1. rhombohedral GeCSi$_{4}$N$_{8}$ (space group R3m): PET-OMAD-S (machine-learned potential) Voigt–Reuss–Hill shear modulus 138.8 GPa, modulus of elasticity (Hill average) 341.6 GPa, c$_{11}$ 507.3 GPa, c$_{12}$ 94.01 GPa, c$_{13}$ 63.38 GPa, c$_{33}$ 449.4 GPa
2. tetragonal Y$_{3}$Ge$_{6}$N$_{11}$ (space group P4bm): DFT (PBEsol) theoretical E$_{g}$ (direct) 2.846 eV
3. orthorhombic ordered In$_{0.75}$Ga$_{0.25}$P (space group Amm2): DFT (LDA) hole effective mass m$_{h}$* harmonically averaged over directions 0.127 mₑ
4. orthorhombic ordered Sn$_{0.5}$Ge$_{0.5}$C$_{7}$ (space group Amm2): GFN1-xTB (tight binding) min. optical phonon freq. at Γ (imag. as negative) 180.6 cm^-1
5. Na2HCl (space group R-3m): DFT (LDA) hole effective mass m$_{h}$* harmonically averaged over directions 1.966 mₑ, Voigt–Reuss–Hill shear modulus 15.32 GPa, modulus of elasticity (Hill average) 38.69 GPa, c$_{11}$ 45.09 GPa, c$_{12}$ 19.84 GPa
6. HfSn$_{3}$S$_{8}$, isolated sheet, +1% biaxial strain in its plane: DFT (PBE) electron affinity χ 5.95 eV
7. HfZrTi2O8 (space group Cmm2), -0.5% uniaxial strain along [100]: MS2 hole effective mass m$_{h}$* harmonically averaged over directions 2.203 mₑ
8. Sr3ZrTi2O9 (space group P-3m1): MACE-MPA-0 (machine-learned potential) formation energy -3.31 eV per atom
9. tetragonal AlCu (space group P4/mmm), -1.5% uniaxial strain along [110]: PET-OMat-S (machine-learned potential) min. optical phonon freq. at Γ (imag. as negative) 204.9 cm^-1
10. FeGa3 (space group P42/mnm), +1% biaxial strain in the (001) plane: DFT (PBE) (remark: doubtful) electron effective mass 1.03 mₑ
11. tetragonal BaLiAgGeSe$_{4}$ (space group I-4), +3% uniaxial strain along [001]: DFT (r2SCAN) (remark: without LO-TO splitting) highest phonon wavenumber at q = 0 (without LO–TO splitting) 317 cm^-1
12. cubic Ti$_{5}$W$_{3}$ (space group Im-3m): DFT (PBE) DOS within ~0.2 eV of E$_{F}$ 1.675 states/eV per atom
13. B1 CrN: DFT (PBE) (remark: not the ground state; doubtful) atomic volume 8.9 Å³ per atom; vs expt.: volume = 8.92 Å³/atom (diffraction)
14. AlPN2 (space group R3m): MACE-MPA-0 (machine-learned potential) formation energy -0.28 eV per atom
15. tetragonal ScSi$_{2}$NbO$_{8}$ (space group I-4m2): LAK hole effective mass m$_{h}$* harmonically averaged over directions 2.480 mₑ
16. rhombohedral InBAs$_{2}$ (space group R3m): DFT (r2SCAN) formation energy 0.16 eV per atom
17. tetragonal ordered Hf$_{0.25}$Zr$_{0.75}$O$_{2}$ (space group P-4m2), +2.25% biaxial strain in the (100) plane, other dimensions held: AM05 strain energy E$_{s}$ 12.40 meV atom⁻¹, average in-plane stress (tensile positive) 7.474 GPa
18. orthorhombic SnO (space group Pmn2$_{1}$): DFT (LDA) hole effective mass m$_{h}$* harmonically averaged over directions 0.845 mₑ
19. monoclinic Pt$_{3}$Ni$_{4}$ (space group Cm), spins alternating (010) planes: DFT (PBE) density 14.95 g/cm^3, average nearest-neighbor distance ⟨d$_{NN}$⟩ 2.562 angstrom
20. 2H-Ag: PBE+D3(BJ) atomic volume 16.9 Å³ per atom; vs expt.: volume = 17.81 Å³/atom (diffraction)
21. ordered ZrS$_{1.5}$Se$_{0.5}$, isolated sheet: hybrid DFT (HSE06) IP 6.54 eV
22. rhombohedral Sc$_{5}$AlN$_{6}$ (space group R3), on the lattice of Ga5AlN6: DFT (PBEsol) (remark: doubtful) hole effective mass m$_{h}$* harmonically averaged over directions 2.277 mₑ
23. Ba2InSbSe5 (space group Cmc21), +3% biaxial strain in the (001) plane: CHGNet 0.3.0 (machine-learned potential) atomic volume 31.9 Å³ per atom; vs expt.: unstrained Ba2InSbSe5 (Cmc21): volume = 29.56 Å³/atom (153 K, diffraction)
24. orthorhombic Pb$_{3}$ZrTi$_{2}$O$_{9}$ (space group Pmm2): HSEsol theoretical band gap 3.31 eV
25. orthorhombic PdPt$_{3}$Si$_{4}$ (space group Amm2): MACE-MPA-0 (machine-learned potential) incompressibility 181 GPa
26. rutile TiO$_{2}$ (space group P4$_{2}$/mnm): DFT (PBEsol) incompressibility 228 GPa; vs expt.: bulk modulus = 215.5 GPa (rutile, adiabatic, ultrasonic)
27. tetragonal CsMn$_{2}$P$_{2}$ (space group I4/mmm), +1.6% biaxial strain in the (001) plane, other dimensions held: DFT (PBEsol) DOS within ~0.2 eV of E$_{F}$ 0.685 states/eV per atom, near-E$_{F}$ spin polarization -69.80 %, highest spin moment of any atom 1.751 μ_B, strain energy E$_{s}$ 4.355 meV atom⁻¹, average in-plane stress (tensile positive) 2.184 GPa; vs expt.: CsMn2P2 (I4/mmm): ordered moment = 2.94 μB (for Mn, at 3.5 K, by neutron diffraction, on a powder)
28. VNbS$_{4}$, isolated sheet: DFT (PBE) DOS within ~0.2 eV of E$_{F}$ 0.868 states/eV per atom
29. AgSn2 (space group P6/mmm): AM05 DOS within ~0.2 eV of E$_{F}$ 0.439 states/eV per atom
30. trigonal ScGe$_{2}$SbTe$_{5}$ (space group P3m1), +1.6% uniaxial strain along [1-100], other dimensions held: rev-vdW-DF2 theoretical E$_{g}$ (direct) 0.408 eV
31. NaInS2 (space group R-3m): DFT (PBEsol) density 4.056 g/cm^3, average nearest-neighbor distance ⟨d$_{NN}$⟩ 2.691 angstrom, a-axis length 3.796 angstrom, length of lattice vector c 19.87 angstrom, average In-site bond length (6 nearest neighbors) 2.631 angstrom; vs expt.: a = 3.803, c = 19.89 Å (diffraction)
32. triclinic NaBH$_{8}$O$_{7}$ (space group P-1), +1% biaxial strain in the (001) plane: PBE+D3(BJ) atomic volume 8.4 Å³ per atom; vs expt.: unstrained NaBH8O7 (P-1): volume = 8.69 Å³/atom (diffraction)